Simulation summary

At the PET-OMat-S (machine-learned potential) level, YInP2 in #166 shows a G_Hill of 30.52 GPa, a polycrystalline Young's modulus (Hill) of 80.88 GPa, a C11 of 138.7 GPa, a C12 of 53.99 GPa, a C13 of 47.35 GPa and a C33 of 121.4 GPa.

At the r2SCAN level, the (11-20) surface plane of ordered AlP0.5As0.5 in #160 (9.9 Å film) (remark: doubtful: it includes the strain energy of another functional's geometry) shows a surface formation energy of 0.94 J/m².

According to r2SCAN, Ge substituting for Si in Co3NiSi8 in Pm-3m (1 in 16) (remark: doubtful: it includes the strain energy of another functional's geometry) has a substitution energy E_sub of 0.74 eV.

According to LDA, the (001) surface plane of rocksalt TiC (10.7 Å film) (remark: doubtful: it includes the strain energy of another functional's geometry) has a surface formation energy of 2.09 J/m². Measurements on TiC (Fm-3m) find a mean surface energy of 1.19 J/m² (face).

At the HSE06 level, a slab model of the (10-10) surface of CrTe (about 10 Å thick, with S for the outermost Te) (remark: doubtful: this k-mesh is coarse for a metal) shows a work function φ of 4.69 eV.

According to PBE, the (001) surface plane of orthorhombic NiSi in #62 (8.4 Å film) has a work function φ of 4.53 eV. Measurements on NiSi (Pnma) find a work function of 4.84 eV.

At the PBE+D3(BJ) level, periclase (MgO) shows a calculated band-gap energy of 4.53 eV. In the lab, it shows a band gap of 7.8 eV.

According to PBEsol, the (010) surface of HfZrO4 in Pc (5.0 Å film) has a calculated band-gap energy of 3.41 eV.

According to HSEsol, MgMnRh4O8 in #216 has a calculated band-gap energy of 2.71 eV.

At the PBEsol level, the (010) surface plane of IrPt in #59 (7.7 Å film) shows a density of states within about 0.2 eV of the Fermi energy of 1.372 states/eV per atom.

According to PBE, Ca substituting for Y in YRu2Si2 in I4/mmm (1 in 5) (remark: doubtful: it includes the strain energy of another functional's geometry) has a substitution energy E_sub of 1.07 eV.

At the PBEsol level, ZrNbCN in #160 shows a density of states within about 0.2 eV of the Fermi energy of 0.326 states/eV per atom and an average v_F of 6.778 10⁵ m/s.

According to r2SCAN+rVV10, Sb2Te3 in #166 (remark: doubtful: it includes the strain energy of another functional's geometry) has a formation energy from the elements of -0.12 eV/atom. In experiments on it, the formation enthalpy is -56.5 kJ/mol (rhombohedral, 298 K).

At the HSE06@PBE level, the (100) surface plane of InGa2As3 in #44 (8.1 Å film) shows a calculated lowest direct bandgap of 1.764 eV.

At the PBE+D3(BJ) level, a free-standing 2D crystal of SnPtS4 in #10 (2 layers) shows an electron affinity (EA) of 4.83 eV.

At the GFN1-xTB (tight binding) level, ordered Ga0.8Al0.2As0.2P0.6Sb0.2 in #8 shows a cell volume per atom of 23.4 Å³/atom.